Simulation summary

- c-ZrO2: DFT-PBE length of lattice vector a 5.102 angstrom, density 6.163 g cm⁻³, mean nearest-neighbour distance 2.209 angstrom, shortest Zr–X distance (X in the first shell) 2.209 angstrom, longest Zr–neighbour distance in the first coordination sphere 2.209 angstrom [experiment: a = 5.07 Å (fluorite), density 5.89 g/cm³ (cubic, single crystal, synthetic gem cubic zirconia)]
- SnSiO4 in #119: DFT-PBEsol length of lattice vector a 3.760 angstrom, lattice parameter c 9.513 angstrom, density 5.206 g cm⁻³, mean nearest-neighbour distance 1.838 angstrom
- Al3NO3 in #166: DFT-PBEsol length of lattice vector a 5.635 angstrom, lattice parameter c 14.01 angstrom, density 3.696 g cm⁻³, mean nearest-neighbour distance 1.856 angstrom [experiment: Al3NO3 (cubic, Fd-3m): density 3.78 g/cm³ (calculated from lattice parameter)]
- Ni5Pt3Ge3Si5 in #6, +1% biaxial strain in the (001) plane: DFT-PBEsol length of lattice vector a 5.388 angstrom, lattice constant b 3.512 angstrom, lattice parameter c 11.54 angstrom, density 9.407 g cm⁻³, mean nearest-neighbour distance 2.346 angstrom, shortest Ni–X distance (X in the first shell) 2.241 angstrom
- MoZrN2 in #164: DFT-PBE length of lattice vector a 2.971 angstrom, lattice parameter c 5.854 angstrom, density 7.987 g cm⁻³, mean nearest-neighbour distance 2.229 angstrom
- Sn2AuPd2Cu in #164, at 2.5 GPa: DFT-r2SCAN length of lattice vector a 4.601 angstrom, lattice parameter c 5.505 angstrom, density 11.70 g cm⁻³, mean nearest-neighbour distance 2.696 angstrom, shortest Sn–X distance (X in the first shell) 2.668 angstrom, longest Sn–neighbour distance in the first coordination sphere 3.060 angstrom
- Al2GaYN4 in #111: DFT-PBEsol length of lattice vector a 4.601 angstrom, lattice parameter c 4.679 angstrom, density 4.505 g cm⁻³, mean nearest-neighbour distance 1.970 angstrom, shortest Al–X distance (X in the first shell) 1.932 angstrom, longest Al–neighbour distance in the first coordination sphere 1.932 angstrom
- beta-VLi3O4, +0.75% biaxial strain in the (001) plane: DFT-PBEsol length of lattice vector a 6.341 angstrom, lattice constant b 5.464 angstrom, lattice parameter c 4.886 angstrom, density 2.663 g cm⁻³, mean nearest-neighbour distance 1.807 angstrom, shortest V–X distance (X in the first shell) 1.713 angstrom [experiment: VLi3O4 (Pmn21): a = 6.326, b = 5.446, c = 4.947 Å (diffraction, on the paper's own axes)]
- CaF2-type CoSi2, at 12 GPa: DFT-PBEsol length of lattice vector a 5.215 angstrom, density 5.389 g cm⁻³, mean nearest-neighbour distance 2.258 angstrom, shortest Si–X distance (X in the first shell) 2.258 angstrom, longest Si–neighbour distance in the first coordination sphere 2.258 angstrom, dilatation ΔV/V -5.304 % [experiment: CoSi2 (cubic, Fm-3m) at ambient pressure: density 4.954 g/cm³; CoSi2 (fluorite, Fm-3m) at ambient pressure: a = 5.36 Å (298 K)]
- Re3B in #63, -1.5% uniaxial strain along [100]: DFT-PBEsol length of lattice vector a 2.839 angstrom, lattice constant b 9.383 angstrom, lattice parameter c 7.316 angstrom, density 19.41 g cm⁻³, mean nearest-neighbour distance 2.216 angstrom, shortest B–X distance (X in the first shell) 2.203 angstrom [experiment: Re3B (Cmcm): a = 2.89, b = 9.313, c = 7.258 Å (diffraction, on the paper's own axes); unstrained Re3B (Cmcm): density 19.4 g/cm³]
- Ti2ZrBa3O9 in #164: DFT-PBEsol length of lattice vector a 5.717 angstrom, lattice parameter c 7.011 angstrom, density 6.215 g cm⁻³, mean nearest-neighbour distance 2.158 angstrom, shortest Ba–X distance (X in the first shell) 2.832 angstrom, longest Ba–neighbour distance in the first coordination sphere 2.904 angstrom
- Pb7SeTe6 in #12, -0.8% biaxial strain in the (001) plane: DFT-PBEsol length of lattice vector a 19.55 angstrom, lattice constant b 4.486 angstrom, lattice parameter c 11.15 angstrom, density 8.408 g cm⁻³, mean nearest-neighbour distance 3.149 angstrom, shortest Pb–X distance (X in the first shell) 3.075 angstrom
- CoKF3 in #123: DFT-PBEsol length of lattice vector a 4.001 angstrom, lattice parameter c 8.117 angstrom, density 3.962 g cm⁻³, mean nearest-neighbour distance 2.172 angstrom, shortest F–X distance (X in the first shell) 2.001 angstrom, longest F–neighbour distance in the first coordination sphere 2.029 angstrom [experiment: CoKF3 (perovskite, Pm-3m): density 3.82 g/cm³]
- AlGaN2 in #156, -1.5% biaxial strain in the (0001) plane: DFT-PBEsol length of lattice vector a 3.100 angstrom, lattice parameter c 15.40 angstrom, density 4.848 g cm⁻³, mean nearest-neighbour distance 1.898 angstrom, shortest N–X distance (X in the first shell) 1.887 angstrom, longest N–neighbour distance in the first coordination sphere 1.956 angstrom
- WVO5 in #107, at 2.5 GPa: DFT-r2SCAN length of lattice vector a 5.084 angstrom, lattice parameter c 8.809 angstrom, density 4.592 g cm⁻³, mean nearest-neighbour distance 1.806 angstrom, shortest W–X distance (X in the first shell) 1.807 angstrom, longest W–neighbour distance in the first coordination sphere 1.867 angstrom
- InSbSeTe2 in #160, +0.75% uniaxial strain along [1-100]: PBE+D3(BJ) length of lattice vector a 4.207 angstrom, lattice parameter c 28.49 angstrom, density 6.541 g cm⁻³, mean nearest-neighbour distance 2.900 angstrom, shortest In–X distance (X in the first shell) 2.754 angstrom, longest In–neighbour distance in the first coordination sphere 3.085 angstrom